DFT results

PdAg3 [I4/mmm] was studied in EAM (force field), where its V/N equals 16.3 Å³/atom.
Within MACE-MPA-0 (machine-learned potential), SrAlN [P4/nmm] is found to have a V/N of 18.8 Å³/atom.
Within SevenNet-0 (machine-learned potential), LaScS2 [P4/mmm] is found to have a V/N of 22.0 Å³/atom.
Li2SrS2 [P-3m1] was studied in PBEsol, where its V/N equals 20.0 Å³/atom.
KRuO3 [P21/m] was studied in PBEsol (remark: doubtful), where its V/N equals 14.0 Å³/atom.
Within HSE06, Hg3ZnTe4 [Amm2] is found to have a V/N of 33.6 Å³/atom.
Within r2SCAN, Cs2RbIr3S6 [Cm] is found to have a V/N of 22.1 Å³/atom.
SnPbGe4 [Cm] was studied in PBEsol, where its V/N equals 27.4 Å³/atom.
Cs2Pt3Se4 [Fmmm] was studied in BEEF-vdW, where its V/N equals 31.7 Å³/atom.
Nb6CN5 [Amm2] was studied in N12, where its V/N equals 11.2 Å³/atom.
Within vdW-DF3-opt1, CsRbSr2Bi2 [P4mm] is found to have a V/N of 46.5 Å³/atom.
Within MS1, IrRh2Ga3 [P4/mmm] is found to have a V/N of 13.5 Å³/atom.
TiZn2Si [P4/mmm] was studied in MACE-MPA-0 (machine-learned potential), where its V/N equals 14.3 Å³/atom.
Within HSE06, In2ZnGeN4 [I-4] is found to have a V/N of 13.3 Å³/atom.
As measured, unstrained WO3 (P21/c) has a volume of 13.24 Å³/atom (diffraction). tungsten trioxide [Pbcm] (+0.75% uniaxial deformation along [100]) was studied in WC, where its V/N equals 14.0 Å³/atom.
Within MACE-MPA-0+D3(BJ) (machine-learned potential), InGaS3 [Cmc21] is found to have a V/N of 22.0 Å³/atom.